Computed values

When K2MnS2 [Ibam] is calculated with hybrid DFT (HSE06), the calculated E_g^dir is 3.69 eV.

When triclinic AuTeBr7 [P1, No. 1] is calculated with rev-vdW-DF2, the ΔH_f is -0.2 eV atom⁻¹.

When orthorhombic CsSrBr3 (cesium strontium bromide) [Imma, No. 74] is calculated with HSEsol, the net magnetic moment μ is 0.0 Bohr magnetons per atom.

When MgGa2S4 [P-3m1] is calculated with hybrid DFT (HSE06), the calculated E_g^dir is 2.30 eV.

When trigonal BaCaAu2Ge2 (barium calcium gold germanide) [P-3m1, No. 164] (without spin polarization) is calculated with DFT (r2SCAN), the shear modulus is 34.3 GPa and the tensile modulus is 86.8 GPa.

When cubic CsSrCl3 [Pm-3m] is calculated with r2SCAN+rVV10, the mean atomic volume is 36 Å^3/atom.

When tetragonal AgSrTeF [P4/nmm, No. 129] (gap: G0W0, wavelength: 450, thickness: 500) is calculated with r2SCAN with independent particles and G0W0's gap, where absorption reaches 1 per μm, the E(α = 1 μm⁻¹) is 2.61 eV.

When cubic MgNiCuSb (magnesium nickel copper antimonide) [F-43m, No. 216] is calculated with DFT (r2SCAN), the mean atomic volume is 15 Å^3/atom.

We ran r2SCAN+U on trigonal Fe3AlO6 (iron aluminum oxide) [P-31c, No. 163] and found that its mass density is 4.89 g/cm^3 and its decomposition energy (negative if stable) is 46 meV atom⁻¹.

We ran DFT (r2SCAN) on tetragonal LaNi2Si2 (lanthanum nickel silicide) [I4/mmm, No. 139] and found that its mean atomic volume is 16 Å^3/atom.

When trigonal NaZn2InS4 (sodium zinc indium sulfide) [P-3m1, No. 164] is calculated with DFT (r2SCAN), the net magnetic moment μ is 0.0 Bohr magnetons per atom.

When zircon-type CrYO4 is calculated with r2SCANh, the band gap calculated with the r2SCANh hybrid functional is 1.29 eV and the difference between the direct and fundamental band gaps (r2SCANh) is 0.28 eV.

We ran r2SCAN+rVV10 on orthorhombic Mn5Ga2Sn intermetallic [Imm2, No. 44] and found that its mean atomic volume is 15 Å^3/atom.

When monoclinic As2SeS2 [Cc, No. 9] is calculated with r2SCAN+rVV10, the ΔH_f is -0.1 eV atom⁻¹.

When NbVCo2Sn2 [P63/mmc] is calculated with DFT (r2SCAN), the mass density is 8.85 g/cm^3, the decomposition energy (negative if stable) is 151 meV atom⁻¹, the cohesive energy is 4.56 eV atom⁻¹ and the Fermi-level density of states is 0.38 per eV per atom.

When rhombohedral NiGaF6 (nickel gallium fluoride) [R-3, No. 148] is calculated with r2SCAN+U, the mass density is 4.42 g/cm^3.

We ran DFT (PBE) on hexagonal TbTaB4 (terbium tantalum boride) [P6/mmm, No. 191] and found that its shear modulus is 212 GPa and its tensile modulus is 485 GPa.

When orthorhombic AlSrBaLiO4 [Cmc21, No. 36] is calculated with DFT (PBE), the mean atomic volume is 15 Å^3/atom.

When orthorhombic NbWB (niobium tungsten boride) [Cmcm, No. 63] is calculated with DFT (PBE), the shear modulus is 170.7 GPa and the tensile modulus is 426 GPa.

As measured, PdZn (P4/mmm) has a volume of 14.06 Å³/atom (diffraction). When PdZn [P213] (no spin) is calculated with DFT (r2SCAN), the mean atomic volume is 14 Å^3/atom.

When CaZnSi2P4 [Pc] is calculated with DFT (r2SCAN), the mass density is 2.78 g/cm^3, the decomposition energy (negative if stable) is 122 meV atom⁻¹ and the cohesive energy is 3.80 eV atom⁻¹.

We ran DFT (PBE) on D023-Ga3Zr and found that its mass density is 7.13 g/cm^3, its decomposition energy (negative if stable) is -64 meV atom⁻¹, its cohesive energy is 4.01 eV atom⁻¹ and its Fermi-level density of states is 0.25 per eV per atom.

We ran DFT (PBE) on Cu3O4 [Fd-3m] and found that its ΔH_f is -0.4 eV atom⁻¹.

We ran an optimally tuned hybrid (PBE-based, with a spin-orbit correction) on tetragonal KBaMgF5 (potassium barium magnesium fluoride) [P4/nmm, No. 129] and found that its calculated lowest direct band gap minus fundamental band gap from the optimally tuned hybrid is 0.00 eV.